Computed values

Compound & Symmetry & Case & Functional & Computed minimum direct band gap [eV] & lab value \\
\hline
cadmium sulfide(11-20) surface & R3m & 8.2-Å-thick slab & HSE06 & 2.730 & bulk CdS (P63mc): band gap = 2.42 eV \\